Simulation summary

Calculations on tetragonal Mg3NbAu4 (space group #123) with HISS+SOC yield a computed bandgap energy of 0.00 eV. Calculations on monoclinic arsenic selenide (space group #12) (+2% strain along [010], no Poisson relaxation) with PBE0 yield a computed bandgap energy of 1.58 eV. As measured, unstrained As2Se3 (amorphous) has an optical gap of 1.76 eV (298 K, Tauc gap). With DFT (LDA), we obtain for cubic Pb2ScBiO6 (space group #225) (remark: doubtful) a directional harmonic mean hole mass ⟨1/mh*⟩⁻¹ of 1.471 m_0. Calculations on monoclinic Cd2HgZnTe4 (space group #8) with AK13 yield a computed minimum direct band gap of 1.241 eV. With DFT-PBEsol, we obtain for orthorhombic lanthanum lutetium oxide (space group #74) a ΔHf of -3.55 eV/atom. Calculations on orthorhombic C6H10N2O4 (space group #72) (external pressure of 4.5 GPa) with r²SCAN+D3(BJ) yield a longest H bond length in the first coordination shell of 1.079 Å and a ΔV/V of -10.73 %. Calculations on hexagonal Ni7Ge (space group #187) with rVV10 yield a ΔHf of -0.07 eV/atom. With PET-OMAD-S (machine-learned potential), we obtain for hexagonal tungsten mononitride (space group #186) a B0 of 312 GPa. In the lab, WN (P-6m2) shows a bulk modulus of 383 GPa. With DFT-PBEsol, we obtain for trigonal CdMg5SSe5 (space group #156) an elastic tensor component C33 of 73.29 GPa, an elastic tensor component C44 of 13.59 GPa, a VRH Poisson's ratio of 0.365, a longitudinal wave velocity of the polycrystalline aggregate of 4.448 km/s, a transverse acoustic velocity vT in polycrystalline form of 2.052 km/s and a Debye temperature ΘD from the average sound velocity of 232.8 K. With HSE06@PBE, we obtain for monoclinic La4SeS3O4 (space group #8) (external pressure of 4 GPa) a computed bandgap energy of 2.13 eV. With DFT-PBEsol, we obtain for β-Mn2V2O7 (space group C2/m) (-2.4% biaxial strain in the (001) plane) (remark: doubtful: it relaxed to a cell whose proportions differ from the given one's by over 8%) a max. atomic spin moment ms of 3.772 μ_B, a strain energy per atom of 6.749 meV atom⁻¹ and an avg. in-plane stress (+ = tension) of -3.893 GPa. In the lab, unstrained Mn2V2O7 (alpha, triclinic, P-1) shows an ordered moment of 5.19 μB (single crystal, for Mn, 4 K, single-crystal neutron diffraction refinement). Calculations on trigonal La2Y3LuO9 (space group #156) with HSEsol yield a computed minimum direct band gap of 5.425 eV. With WC, we obtain for hexagonal Pt2Al3 (space group #194) a density of electronic states g(E) within roughly 0.2 eV on either side of the Fermi level of 0.415 states/eV per atom. Calculations on rhombohedral LiAl2NbO6 (space group #146) with MACE-MPA-0 (machine-learned potential) yield a minimum optical phonon frequency ω_min at the Γ point (imaginary modes negative) of 202.7 cm-1. Calculations on orthorhombic AgBiF4 (space group #31) with DFT-PBEsol yield a computed bandgap energy of 2.06 eV. Calculations on rhombohedral bismuth(III) oxide (space group #160) with rVV10 yield a volume of 19.7 Å³ per atom. In experiments on Bi2O3 (P-421c), the volume is 16.91 Å³/atom (diffraction).